Computed values

| formula | space group | system | functional | remark | result | measured |
|---|---|---|---|---|---|---|
| Sr4PBiO | I4mm | - | optPBE-vdW | doubtful | harmonic average of the effective mass of holes over crystal directions 0.309 m_e | - |
| InMg$_2$AgO$_4$ | #121 | - | HISS | - | mean atomic volume 13.7 Å³/atom | - |
| YAcRb$_2$S$_4$ | #10 | - | TM | - | mean atomic volume 29.6 Å³/atom | - |
| MgLa2ZrO6 | R3 | - | optB86b-vdW | doubtful | computed min. direct gap 4.271 eV | - |
| zinc hexafluorozirconate (ZnZrF$_6$) | #148 | +0.8% [0001] uniaxial strain | r2SCAN meta-GGA | - | strain energy 0.549 meV per atom; tension-positive uniaxial stress 0.828 GPa | - |
| ordered In$_{0.8}$Al$_{0.2}$Sb | #119 | - | GW (G₀W₀@r2SCAN) | - | computed min. direct gap 0.669 eV | - |
| ZrMo$_2$N | #65 | with the lattice vectors of Hf$_2$ZrN | HISS | - | wavenumber of the lowest-lying optical phonon at the Brillouin zone centre (negative if imaginary) -75.05 cm⁻¹ | - |
| AuRbKBr$_3$I | #6 | - | HSE06 hybrid DFT | without LO-TO splitting | maximum zone-center phonon frequency (no LO-TO splitting) 179 cm⁻¹ | - |
| hcp titanium | - | - | DFT (PBEsol) | - | mean atomic volume 16.7 Å³/atom | volume = 17.64 Å³/atom (diffraction) |
| AgBGeO$_4$ | #82 | - | DFT (PBEsol) | - | effective mass of electrons 0.38 m_e | - |
| CuYOS | #166 | - | GW (G₀W₀@r2SCAN) | - | computed band-gap energy 2.46 eV | - |
| NbZr | #221 | - | MS2 | - | mean atomic volume 19.9 Å³/atom | - |
| YGe | #11 | - | revTPSS | - | average DOS within approximately ±0.4 eV of the Fermi level 0.506 states/eV per atom | - |
| Mo2Sn3Pb | Fmm2 | - | HSE06 hybrid DFT | - | formation energy 0.12 eV atom⁻¹ | - |
| rhombohedral barium titanate | - | +0.75% [11$\bar{2}$0] uniaxial strain | HSE06 hybrid DFT | - | computed band-gap energy 3.84 eV | BaTiO3 (perovskite): band gap = 3.2 eV (approximate, undoped) |
| lutetium oxysulfide (Lu$_2$O$_2$S) | #164 | - | r2SCAN+D3(BJ) | - | direction-averaged optical dielectric constant 4.901; long-wavelength index of refraction (isotropic average) 2.214; extraordinary minus ordinary refractive index -0.017 | - |
| rutile ruthenium dioxide | - | (110) biaxial strain, ε = -1.5% | rSCAN | - | average DOS within approximately ±0.2 eV of the Fermi level 0.525 states/eV per atom | - |
| ZnAgMg$_6$ | #139 | - | LAK | - | average DOS within approximately ±0.2 eV of the Fermi level 0.287 states/eV per atom | - |
| SnCdCl$_6$ | #148 | - | HSE06 hybrid DFT | - | wavenumber of the lowest-lying optical phonon at the Brillouin zone centre (negative if imaginary) 59.98 cm⁻¹ | - |
| Zn$_5$Au | #189 | at a pressure of 5 GPa | DFT-LDA | - | mean atomic volume 13.4 Å³/atom | - |
| InAcLi$_2$Se$_3$S | #8 | - | DFT (PBEsol) | without LO-TO splitting | maximum zone-center phonon frequency (no LO-TO splitting) 366 cm⁻¹ | - |
| ordered Rb$_{0.5}$Na$_{0.5}$LiS | #99 | - | DFT-LDA | - | harmonic average of the effective mass of holes over crystal directions 1.019 m_e | - |
| In$_3$Sc$_2$GaN$_6$ | #156 | - | DFT (PBEsol) | without LO-TO splitting | maximum zone-center phonon frequency (no LO-TO splitting) 616 cm⁻¹ | - |
| Sn$_2$ZrS$_4$Se$_2$ | #156 | -3% [11$\bar{2}$0] uniaxial strain | r2SCAN+D3(BJ) | - | mean atomic volume 23.5 Å³/atom | - |
| vanadium monosulfide (VS) | #62 | (001) biaxial strain, ε = -1% | CHGNet 0.3.0 (machine-learned potential) | - | wavenumber of the lowest-lying optical phonon at the Brillouin zone centre (negative if imaginary) 120.7 cm⁻¹ | - |
| Ga$_3$La$_2$Eu | #123 | - | PET-OMat-S (machine-learned potential) | - | mean atomic volume 26.7 Å³/atom | - |
| Ca$_4$Te$_3$O | #221 | - | r2SCAN meta-GGA | - | density ρ 4.002 g/cc; average nearest-neighbor distance ⟨d$_{NN}$⟩ 3.072 Å; lattice parameter a 6.144 Å; mean O–neighbor distance (6 nearest neighbors) 3.072 Å; mean Te–neighbor distance (6 nearest neighbors) 3.072 Å | - |
| TaZr3CN3 | Pmm2 | - | AM05 | - | computed band-gap energy 0.00 eV | - |
| ordered Zn$_{0.5}$Cd$_{0.5}$At$_2$ | #17 | - | PET-MAD-S 1.6 (machine-learned potential) | doubtful: it relaxed to a cell whose proportions differ from the given one's by over 8% | mean atomic volume 41.9 Å³/atom | - |
| K2BaSrI6 | R3 | -1% biaxial strain in the (0001) plane | r2SCAN meta-GGA | without LO-TO splitting | maximum zone-center phonon frequency (no LO-TO splitting) 120 cm⁻¹ | - |
| ordered GaP$_{0.25}$As$_{0.5}$Sb$_{0.25}$ | #25 | - | HSE06 hybrid DFT | doubtful | harmonic average of the effective mass of holes over crystal directions 0.292 m_e | - |
| ordered Sn$_{0.5}$Si$_{0.5}$O$_2$ | #82 | (001) biaxial strain, ε = +3% | DD-r2SCANH | - | computed band-gap energy 7.83 eV | - |